Q: What does DFT (LDA) give for a cadmium-on-aluminum substitution in a sheet of AlS (1 in 18)?
A: The calculated widest gap near the Fermi level is 1.496 eV and the calculated gap between filled and empty levels is 0.324 eV.

Task: estimate the PBEsol+D3 result for K₃CO₃F [R3̄c].
Answer: calculated widest gap near the Fermi level 3.760 eV and calculated gap between filled and empty levels 3.760 eV

Task: estimate the HSE06@PBE result for a neutral vacant hafnium site (site 2 of 2) in ZrHf₃O₈ [P4̄2m] (24-atom cell).
Answer: calculated widest gap near the Fermi level 3.315 eV, calculated gap between filled and empty levels 1.546 eV, net spin moment of the cell 4 μB and largest spin moment on one atom 0.407 μB

Q: What does DFT-HSE06 give for a gold-on-nickel substitution in NiCO₃ [R3̄c] (1 in 8)?
A: The calculated widest gap near the Fermi level is 2.339 eV, the calculated gap between filled and empty levels is 1.490 eV, the net spin moment of the cell is 1 μB and the largest spin moment on one atom is 1.743 μB.

Q: What does TPSS give for a neutral vacant selenium site (6-fold site) in BaSe₃ [P4̄2₁m] (32-atom cell)?
A: The calculated widest gap near the Fermi level is 0.899 eV and the calculated gap between filled and empty levels is 0.899 eV.
Experiment gives undoped BaSe3 (P-421m) a band gap of 1.6 eV (powder, optical absorption edge).

Q: What does PBE+D3(BJ) give for WSeS [P3̄m1]?
A: The calculated widest gap near the Fermi level is 0.858 eV and the calculated gap between filled and empty levels is 0.858 eV.
In experiments on WSeS (P3m1), the optical gap is 1.9 eV (film, 1 layer, 0 K, photoluminescence).

Q: What does PBE0 give for an iron-on-gallium substitution (site 1 of 5) in AlGa₅PAs₅ [Pm] (1 in 10) (remark: doubtful: the moment doesn't fit the electron count, so bands are partly filled on this k-mesh)?
A: The calculated widest gap near the Fermi level is 0.943 eV, the calculated gap between filled and empty levels is 0.000 eV, the net spin moment of the cell is 3.5 μB and the largest spin moment on one atom is 3.363 μB.

Q: What does DFT-r2SCAN give for an aluminum-on-zinc substitution (site 2 of 2) in Zn₂MgO₃ [Imm2] (under +1% of biaxial strain in the (100) plane ({110} on the underlying cubic axes), 25% Al)?
A: The calculated widest gap near the Fermi level is 2.075 eV and the calculated gap between filled and empty levels is 0.000 eV.
As measured, Zn2MgO3 (alloy, P63mc) has a band gap of 3.99 eV (film, optical transmission).

Q: What does DFT-HSE06 give for Al₄ZnMnTe₈ [P1]?
A: The calculated widest gap near the Fermi level is 1.790 eV, the calculated gap between filled and empty levels is 1.790 eV and the largest spin moment on one atom is 4.405 μB.

Task: estimate the DFT-HSE06 result for Cd₃SSe₂ [Cm].
Answer: calculated widest gap near the Fermi level 1.772 eV and calculated gap between filled and empty levels 1.772 eV

Task: estimate the DFT-HSE06 result for a nitrogen-on-oxygen substitution (2-fold site) in bismutocolumbite (NbBiO₄) (1 in 32) (remark: doubtful).
Answer: calculated widest gap near the Fermi level 2.183 eV
In experiments on undoped NbBiO4 (Pnna), the band gap is 3.08 eV (powder, diffuse reflectance).

Task: estimate the HSE06@PBE result for a neutral fluorine interstitial in rutile GeO₂ [P4₂/mnm] (24-atom cell).
Answer: calculated widest gap near the Fermi level 3.074 eV, calculated gap between filled and empty levels 3.074 eV, net spin moment of the cell 1 μB and largest spin moment on one atom 0.399 μB
As measured, undoped GeO2 (rutile, P42/mnm) has a band gap of 4.6 eV.